Crystal & Space group & Case & Method & Atomic volume [Å³ per atom] & experiment \\
\hline
Cd$_2$HgS$_2$Te & No. 44 & - & DFT (PBEsol) & 27.8 & - \\
cesium zirconium chloride Cs$_2$ZrCl$_6$ & No. 164 & - & MS1 & 33.1 & Cs2ZrCl6 (Fm-3m): volume 31.31 Å³/atom (diffraction) \\
intermetallic NbAl & No. 194 & - & SCAN & 17.3 & - \\
1T-TiSe$_2$ & No. 164 & - & vdW-DF3-opt2 & 21.4 & volume 21.60 Å³/atom (diffraction) \\
intermetallic MgAgAl$_4$ & No. 12 & +2.4% (001) biaxial strain & PET-OMat-S (machine-learned potential) & 18.0 & - \\
1T-SnSe$_2$ & No. 164 & - & r2SCAN+D3(BJ) & 26.3 & volume 25.74 Å³/atom (diffraction) \\
Cd$_2$Mg$_2$S$_3$Se & No. 25 & P = 2 GPa & DFT (PBEsol) & 23.6 & - \\
Be$_2$PN$_3$ & No. 36 & - & AM05 & 7.8 & - \\
intermetallic Zr$_3$Rh$_2$PdAl$_3$ & No. 189 & - & hybrid DFT (HSE06) & 17.2 & - \\
ScRhCoCd & Imm2 & - & DFT (PBEsol) & 15.2 & - \\
SiGe & P3m1 & - & DFT (r2SCAN) & 21.4 & - \\
α-PbBiVO$_5$ & - & -1.5% uniaxial strain parallel to [001] & DFT (PBEsol) & 15.8 & - \\
In2B2P3As & P-4m2 & - & PET-OMAD-S (machine-learned potential) & 18.0 & - \\
beryllium hydride BeH$_2$ & No. 122 & -1.2% uniaxial strain parallel to [100] & optB86b-vdW & 7.9 & unstrained BeH2 (Ibam): volume 8.09 Å³/atom (diffraction) \\
Sr$_2$Ru$_4$Ge$_2$AsP & No. 38 & - & MACE-MPA-0 (machine-learned potential) & 19.5 & - \\
inverse perovskite Sr$_3$NSb & - & - & DFT (LDA) & 26.1 & - \\
ordered TiS$_{1.5}$Te$_{0.5}$ & No. 156 & - & rVV10 & 21.6 & - \\
Ti2GaP & R-3m & - & DFT (r2SCAN) & 16.4 & - \\
HfWPtS6 & P3m1 & - & rVV10 & 20.3 & - \\
intermetallic Sc$_3$PtZn$_2$ & No. 164 & - & hybrid DFT (HSE06) & 18.3 & - \\
Cd3HgTe4 & R3m & - & PET-MAD-S 1.6 (machine-learned potential) & 35.3 & - \\
molybdenum nitride MoN & No. 194 & +1% uniaxial strain parallel to [0001] & DFT (LDA) & 9.8 & unstrained MoN (P63mc): volume 10.01 Å³/atom (diffraction) \\
BaAu$_2$GeTe$_4$ & No. 23 & - & r2SCAN+SOC & 34.1 & - \\
In$_4$S$_3$SeTe$_2$ & No. 160 & - & r2SCAN+rVV10 & 25.6 & - \\
intermetallic HfTaAl$_2$ & No. 65 & - & DFT (PBEsol) & 17.2 & - \\
zirconium niobium nitride Zr$_3$NbN$_4$ & No. 139 & - & hybrid DFT (HSE06) & 11.5 & - \\
Na3Ag2AuC6 & C2/m & - & DFT (r2SCAN) & 18.2 & - \\
B$_2$NP & No. 122 & - & vdW-DF-cx & 8.7 & - \\
lead tin telluride Pb$_5$SnTe$_6$ & No. 12 & +0.75% (100) biaxial strain & HISS & 34.2 & - \\
Cl$_{6}$K$_{2}$LaRb & R3 & - & MACE-MPA-0 (machine-learned potential) & 37.4 & - \\
B-Ta2O5 & C2/c & - & PET-OMat-S+D3(BJ) (machine-learned potential) & 12.1 & Ta2O5 (Pmmm): volume 12.73 Å³/atom (diffraction) \\
intermetallic Ti$_2$Ni$_2$InBi & No. 122 & - & r2SCAN+rVV10 & 17.6 & - \\